LDA gives a two-dimensional crystal of VTa₃Se₈ a N(E) within ~0.2 eV of E_F of 0.450 states/eV per atom and an electron spin polarization in an energy window around E_F of -8.12 %.
PBEsol predicts that SnMn₂S₄ (space group Cmmm) (+1.2% biaxial strain parallel to (001)) (remark: doubtful) has a N(E) within ~0.2 eV of E_F of 0.087 states/eV per atom.
r2SCAN+rVV10 gives SnTiS₄ (space group P2/m) (fixed HfSnS₄ cell) a N(E) within ~0.2 eV of E_F of 0.101 states/eV per atom.
PBE predicts that Pd₆MoZr (space group Pmm2) (fixed ZrMoNi₆ cell) has a N(E) within ~0.2 eV of E_F of 0.536 states/eV per atom.
PBEsol predicts that SnIn₂Ag₄Sb (space group Pmm2) (under an applied pressure of 3 GPa) has a N(E) within ~0.2 eV of E_F of 0.388 states/eV per atom.
PBE gives Bi₂GaTl (space group P4/mmm) a N(E) within ~0.2 eV of E_F of 0.450 states/eV per atom.
PBE gives L12 Ni₃Al a N(E) within ~0.2 eV of E_F of 0.961 states/eV per atom, an electron spin polarization in an energy window around E_F of -34.27 % and a largest atomic spin magnetic moment of 0.218 μB. In experiments on Ni3Al (Pm-3m), the ordered moment is 0.075 μB (cubic Cu3Au type (L1_2), for Ni, magnetisation).
MS2 predicts that SnIn₃ (space group Pmmn) has a N(E) within ~0.2 eV of E_F of 0.510 states/eV per atom.
PBE gives SnSi₂Ge₃ (space group P3m1) a N(E) within ~0.2 eV of E_F of 0.048 states/eV per atom.
WC predicts that NbMnN (space group I41md) (+2% biaxial strain in the (001) plane) has a N(E) within ~0.2 eV of E_F of 0.579 states/eV per atom and a largest atomic spin magnetic moment of 2.173 μB.
rev-vdW-DF2 gives Re₂S₃Se (space group P3m1) a N(E) within ~0.2 eV of E_F of 0.785 states/eV per atom.
PBEsol predicts that InPdAu₂ (space group Pmmm) has a N(E) within ~0.2 eV of E_F of 0.465 states/eV per atom and an average band velocity magnitude at E_F of 6.410 10⁵ m/s.
TPSS gives AuSb₄ (space group C2/c) a N(E) within ~0.2 eV of E_F of 0.496 states/eV per atom.
LDA predicts that AuLi₂Sb (space group F4̄3m) has a N(E) within ~0.2 eV of E_F of 0.086 states/eV per atom.
PBEsol predicts that Al₅In₂ (space group C2/m) (+1% biaxial strain parallel to (100)) has a N(E) within ~0.2 eV of E_F of 0.383 states/eV per atom.
PBE gives MoHfS₄ (space group Pm) (+1% biaxial strain parallel to (001)) a N(E) within ~0.2 eV of E_F of 0.545 states/eV per atom.